We ran rVV10 on TiS2 (P63/mmc) (-1% uniaxial strain along [0001]) and found that its V/N is 19.5 A^3/atom. In experiments on unstrained TiS2 (C2/m), the volume is 39.12 Å³/atom (diffraction).

We ran PET-MAD-S 1.6 (machine-learned potential) on chalcopyrite ZGP (I-42d, No. 122) ((001) plane strained biaxially by -2%) and found that its V/N is 19.5 A^3/atom. As measured, unstrained ZnGeP2 (I-42d) has a volume of 20.05 Å³/atom (diffraction).

When BiTlI4 (Cmmm, No. 65) is calculated with PET-OMAD-S (machine-learned potential), the E_form is -0.61 eV/atom.

When PtGa2 (Fm-3m) (on the lattice of PtSn2) is calculated with GGA-PBEsol, the elastic stiffness constant C44 is 14.77 GPa.

We ran HSE06@PBE on ordered Al0.5Ga0.5P0.5As0.5 (Pmc21, No. 26) (at a pressure of 2 GPa) (remark: doubtful: the k-points may have missed a band edge, or a crossing of bands) and found that its calculated energy gap is 1.82 eV.

When ordered AlP0.2As0.4Sb0.4 (R3m, No. 160) is calculated with PET-MAD-S 1.6 (machine-learned potential), the E_form is -0.44 eV/atom.

We ran GGA-PBEsol on Ni2Pt4Ge2Si (Amm2, No. 38) ((001) plane strained biaxially by -1%) and found that its d_max from Si to its first coordination shell is 2.522 Å and its lattice strain perpendicular to the (001) planes is 1.093 %.

When YScO3 (yttrium orthoscandate) (P2/m, No. 10) is calculated with GGA-PBE, the lattice constant a is 5.802 Å, the b-axis lattice constant is 3.587 Å, the lattice parameter c is 6.067 Å, the mass density is 4.785 g cm⁻³, the mean nearest-neighbor separation is 2.150 Å and the β angle of the conventional unit cell is 91.57 degrees. Measurements on YScO3 (perovskite, Pnma) find a density of 4.931 g/cm³ (from unit-cell volume).